First-principles data

| crystal | space group | case | observed | method | remark | result |
|---|---|---|---|---|---|---|
| Ba5Bi2O2 | C2/m | - | - | HSE12 | - | calculated lowest direct bandgap 1.653 eV |
| Ni<sub>2</sub>Al<sub>5</sub> | - | (001) slab, about 10 Å thick | - | DFT (LDA) | - | calculated band gap E<sub>g</sub> 0.0 eV |
| PdAuIn<sub>4</sub> | P4/mmm, no. 123 | - | - | DFT (r2SCAN) | - | a 4.564 Å; c-axis lattice parameter 6.512 Å |
| Sc<sub>3</sub>RuPt<sub>2</sub> | P4/mmm, no. 123 | - | - | optPBE-vdW | doubtful: it includes the strain energy of another functional's geometry | heat of formation -1.1 eV per atom |
| LaAu4Sb | F-43m | - | - | DFT (r2SCAN) | - | a 8.051 Å |
| MnNiF<sub>6</sub> | R-3, no. 148 | - | - | DFT (PBEsol) | - | heat of formation -2.1 eV per atom |
| TaW<sub>4</sub> | I4/m, no. 87 | neutral vacant W site, 25-atom cell | - | WC | - | DOS near E<sub>F</sub> (about ±0.4 eV) 0.551 states/eV per atom |
| RaAg<sub>2</sub>SnS<sub>4</sub> | I222, no. 23 | - | - | HSE12s | - | calculated band gap E<sub>g</sub> 1.7 eV |
| TlI<sub>3</sub> | Pnma, no. 62 | - | - | SOGGA | doubtful: it includes the strain energy of another functional's geometry | heat of formation -0.5 eV per atom |
| AcSbOSe2 | P4/nmm | sheet, 1 layer | - | HISS | - | calculated lowest direct bandgap 0.484 eV |
| Ni<sub>3</sub>B | I-42m, no. 121 | - | Ni3B (Pnma): volume = 9.48 Å³/atom (293 K, diffraction) | PET-OMat-S (machine-learned potential) | - | average volume per atom 9 Å3/atom |
| CdZnTe2 | R3m | Cu substituting for Zn, 1 in 7 | - | hybrid DFT (HSE06) | doubtful: it includes the strain energy of another functional's geometry | substitution energy 1.6 eV |
| Sc<sub>2</sub>GeSe | R-3m, no. 166 | neutral vacant Ge site, 28-atom cell, from the pure elements | - | DFT (r2SCAN) | - | formation enthalpy 2.2 eV |
| IrNi (001) surface | I4<sub>1</sub>/amd, no. 141 | 11.2 Å film | - | DFT (PBEsol) | - | DOS near E<sub>F</sub> (about ±0.2 eV) 1.474 states/eV per atom |
| Rb<sub>4</sub>KF<sub>5</sub> (100) surface | I4/mmm, no. 139 | 5.9 Å film | - | HISS+SOC | - | calculated lowest direct bandgap 6.656 eV |
| TiCu<sub>2</sub>Ag<sub>2</sub>Al | Amm2, no. 38 | - | - | hybrid DFT (HSE06) | - | DOS near E<sub>F</sub> (about ±0.4 eV) 0.256 states/eV per atom |
| BaSrMg<sub>2</sub>In<sub>6</sub> | C222, no. 21 | - | - | hybrid DFT (HSE06) | - | calculated band gap E<sub>g</sub> 0.0 eV |
| Ti<sub>2</sub>HgBr<sub>4</sub> (010) surface | C2/m, no. 12 | 5.2 Å film | - | HISS | - | conduction band minimum below the vacuum level 3.0 eV |
| t-HfO<sub>2</sub> | - | vanadium replacing Hf, 12.5% V | - | DFT (r2SCAN) | - | total spin moment per cell 1 μB; highest spin moment of any atom 0.844 μB |
| Cr2Ag2SbS6 | C2/m | - | - | M05-2X | - | calculated band gap E<sub>g</sub> 2.4 eV |
| akimotoite (MgSiO3) | R-3 | Re substituting for Mg, 1 in 14 | - | r2SCANh | doubtful: differences from other cells or methods may come from unequal k-meshes, smearings or other settings | highest spin moment of any atom 0.605 μB |
| Sc2Pd2Ga | Immm | neutral Ga interstitial, 30-atom cell, from the pure elements | - | PET-OMAD-S (machine-learned potential) | - | formation enthalpy -0.1 eV |
| Cd3SSeTe | P63mc | O at the S position, site fraction 1/6 | - | SG4 | - | calculated ε(lowest unoccupied) − ε(highest occupied) 0.000 eV |
| Ru<sub>3</sub>Ni | P-6m2, no. 187 | Au replacing Ni, 1 in 9 | - | r2SCAN+rVV10 | - | substitution energy 0.5 eV |
| IrN2 | P21/c | Nb substituting for Ir, 6.25% Nb | - | GW (G0W0@r2SCAN) | - | calculated largest spacing between adjacent energy levels near the Fermi level 0.745 eV; calculated ε(lowest unoccupied) − ε(highest occupied) 0.745 eV |
| V2Ir9Zn | P4/mmm | - | - | HISS | - | DOS near E<sub>F</sub> (about ±0.4 eV) 0.488 states/eV per atom |
| monoclinic As<sub>2</sub>Se<sub>3</sub> | P2<sub>1</sub>/c, no. 14 | Ga replacing As (site 1 of 2), 1 in 16 | - | PET-OMat-S+D3(BJ) (machine-learned potential) | - | substitution energy -0.4 eV |
| CsMgInAs<sub>2</sub> | C2/m, no. 12 | - | - | hybrid DFT (HSE06) | - | calculated largest spacing between adjacent energy levels near the Fermi level 1.341 eV; calculated ε(lowest unoccupied) − ε(highest occupied) 1.341 eV |
| CaWO<sub>4</sub> (010) surface | P2/c, no. 13 | 5.8 Å film | - | revTPSS | - | E<sub>vac</sub> − E<sub>VBM</sub> 7.5 eV |
| HfGe<sub>2</sub> | - | (100) slab, about 8 Å thick, with Si for the outermost Ge | - | DFT (PBEsol) | - | ⟨d<sub>NN</sub>⟩ 2.601 Å; thickness between the outermost atoms 6.056 Å; substituent–host NN distance in the slab 2.777 Å |
| TiNbZnSn | Pmmm | neutral Nb vacancy, 32-atom cell, from the pure elements | - | optPBE-vdW | doubtful: it includes the strain energy of another functional's geometry | formation enthalpy 0.6 eV |
| Li2Cu2TeO6 | C2/m | neutral Cu vacancy, 33-atom cell | - | RS-DDH | doubtful | calculated largest spacing between adjacent energy levels near the Fermi level 0.993 eV |